First-principles data

formula  space group  functional  heat of formation [eV per atom]  expt.
stibnite Sb$_2$S$_3$  Pnma  HSE06+D3  -0.30  formation enthalpy -36 kcal/mol (298 K)
demicheleite-(Cl) (BiSCl)  Pnma  rVV10  -0.79  formation enthalpy -207.5 kJ/mol (powder, 298 K, decomposition pressure measurements)
KAg$_2$PS$_4$  I$\bar{4}$2m  optB88-vdW  -0.53  -
alpha-quartz GeO$_2$  P3$_1$21  SCAN  -1.73  formation enthalpy -540.1 kJ/mol (quartz form, 298 K)